First-principles data

NiRuF6 in P312
functional: MACE-MPA-0 (machine-learned potential)
atomic volume: 12.1 A^3/atom

α-quartz GeO2 in P3121, -1% uniaxial strain along [0001]
functional: rigid-ion Morse (force field)
atomic volume: 16.4 A^3/atom
experimental value: unstrained GeO2 (P3121): volume 13.54 Å³/atom (298 K, diffraction)

YFe2S6 in P-31m
functional: GGA-PBEsol
atomic volume: 17.3 A^3/atom

HfNbCoSi2 in C2/m, -3% (010) biaxial strain
functional: GGA-PBEsol
atomic volume: 14.1 A^3/atom

NbRuCoAl in Pmmm
functional: GGA-PBEsol
atomic volume: 13.6 A^3/atom

Hf3SiO in Cmcm
functional: MACE-MPA-0 (machine-learned potential)
atomic volume: 15.9 A^3/atom

AuCu5P in P4/mmm
functional: LDA
atomic volume: 12.6 A^3/atom

RbCuMgS2 in Cmme
functional: AM05
atomic volume: 24.4 A^3/atom

CClN in R3m
functional: HSE06+D3
atomic volume: 21.3 A^3/atom
experimental value: CClN (Pmmn): volume 21.63 Å³/atom (diffraction)

MoV2C in Cmcm
functional: GGA-PBEsol
atomic volume: 11.1 A^3/atom

Te3As4 in R-3m, uniaxial [0001] strain of -3%
functional: r2SCAN+D3(BJ)
atomic volume: 25.3 A^3/atom

Ag2Mo2O7 in P-1, -1% biaxial strain in the (100) plane
functional: r²SCAN
atomic volume: 13.3 A^3/atom
experimental value: unstrained Ag2Mo2O7 (P-1): volume 13.36 Å³/atom (diffraction)